Computed values

1. LiAuSn (P63/mmc), Cd substituting for Au, 25% Cd: GGA-PBE D(E) averaged from about 0.4 eV below to about 0.4 eV above EF 0.299 states/eV per atom
2. TiTaAgAl3 (Amm2, #38), neutral Al vacancy defect (site 2 of 3), 36-atom simulation cell: GGA-PBE D(E) averaged from about 0.4 eV below to about 0.4 eV above EF 0.548 states/eV per atom
3. NbWS2Se2, neutral Se vacancy defect (next to 2 Nb and 1 W) in a sheet, 36-atom simulation cell: GGA-PBEsol D(E) averaged from about 0.4 eV below to about 0.4 eV above EF 0.422 states/eV per atom
4. B2 CoAl: GGA-PBEsol D(E) averaged from about 0.4 eV below to about 0.4 eV above EF 0.430 states/eV per atom
5. Zr5Bi3As (P6_3/mcm, #193), neutral Zr vacancy defect (8-fold site), 36-atom simulation cell: r²SCAN D(E) averaged from about 0.4 eV below to about 0.4 eV above EF 0.547 states/eV per atom
6. ZnSiPAs (R3m, #160): GGA-PBE D(E) averaged from about 0.4 eV below to about 0.4 eV above EF 0.257 states/eV per atom
7. SrCa5 (C2/m), Hf substituting for Sr, 1 in 6: vdW-DF-cx D(E) averaged from about 0.4 eV below to about 0.4 eV above EF 1.205 states/eV per atom
8. AgCuIn4 (I422, #97): r²SCAN+D3(BJ) D(E) averaged from about 0.4 eV below to about 0.4 eV above EF 0.373 states/eV per atom
9. ordered Si0.5Ge0.125Sn0.375 (P2, #3), neutral Ge vacancy defect, 32-atom simulation cell: r²SCAN D(E) averaged from about 0.4 eV below to about 0.4 eV above EF 0.162 states/eV per atom
10. ε-Fe3N: r²SCAN D(E) averaged from about 0.4 eV below to about 0.4 eV above EF 0.683 states/eV per atom, degree of spin polarisation around EF -30.61 %, maximum local spin moment 2.515 μ_B; vs lab value: ordered moment = 2.2 μB (powder, for Fe, 4.2 K, time-of-flight neutron diffraction)
11. B2 FeRh (Pm-3m, #221): GGA-PBE (remark: doubtful) D(E) averaged from about 0.4 eV below to about 0.4 eV above EF 0.876 states/eV per atom, degree of spin polarisation around EF -70.13 %
12. rock-salt HfC (Fm-3m, #225), W on the Hf site, 1 out of 16: TPSS D(E) averaged from about 0.4 eV below to about 0.4 eV above EF 0.184 states/eV per atom
13. CuPt-ordered In0.5Ga0.5Sb (R3m, #160), Sn on the In site, 14.3% Sn doping: PBE+D3 D(E) averaged from about 0.4 eV below to about 0.4 eV above EF 0.124 states/eV per atom
14. Ba2SbVO6 (Pm, #6): GGA-PBE D(E) averaged from about 0.4 eV below to about 0.4 eV above EF 0.147 states/eV per atom, degree of spin polarisation around EF 61.37 %, maximum local spin moment 0.637 μ_B
15. ZnAl2 (P-3m1, #164), -3% biaxial strain in the (0001) plane ({111} of the parent cubic lattice): GGA-PBEsol D(E) averaged from about 0.4 eV below to about 0.4 eV above EF 0.352 states/eV per atom
16. HfTaN2 (P-6m2, #187), neutral Ta vacancy defect, 36-atom simulation cell: GGA-PBE D(E) averaged from about 0.4 eV below to about 0.4 eV above EF 0.342 states/eV per atom
17. ordered CrSe0.5Te0.5 (P-3m1, #164), neutral Te vacancy defect, 32-atom simulation cell: GGA-PBE D(E) averaged from about 0.4 eV below to about 0.4 eV above EF 0.564 states/eV per atom, degree of spin polarisation around EF 53.19 %, total spin magnetic moment of the cell 64.87 μ_B, maximum local spin moment 3.724 μ_B
18. hcp Zn (P63/mmc), Cd substituting for Zn, 6.25% Cd: LDA D(E) averaged from about 0.4 eV below to about 0.4 eV above EF 0.238 states/eV per atom
19. ordered Sn0.5Ge0.5 (C2/m, #12), with +4.5% equibiaxial strain applied parallel to (010): GGA-PBE D(E) averaged from about 0.4 eV below to about 0.4 eV above EF 0.461 states/eV per atom
20. GeSi2C2Sn (I-4m2), Bi substituting for Ge, 1 in 5: r²SCAN D(E) averaged from about 0.4 eV below to about 0.4 eV above EF 0.108 states/eV per atom
21. Pt3NiAl6 (P3m1, #156), Cu on the Pt site (site 2 of 3), 1 out of 9: GGA-PBE D(E) averaged from about 0.4 eV below to about 0.4 eV above EF 0.214 states/eV per atom
22. AgCuSn (I4/mmm, #139), Au on the Cu site, 25% Au doping: WC D(E) averaged from about 0.4 eV below to about 0.4 eV above EF 0.334 states/eV per atom
23. HfZrNb2O8 (P422, #89): AM05 (remark: doubtful) D(E) averaged from about 0.4 eV below to about 0.4 eV above EF 0.561 states/eV per atom
24. NiCuSb2 (P-3m1, #164), neutral Cu on the Ni site, 36-atom simulation cell: vdW-DF-cx D(E) averaged from about 0.4 eV below to about 0.4 eV above EF 0.394 states/eV per atom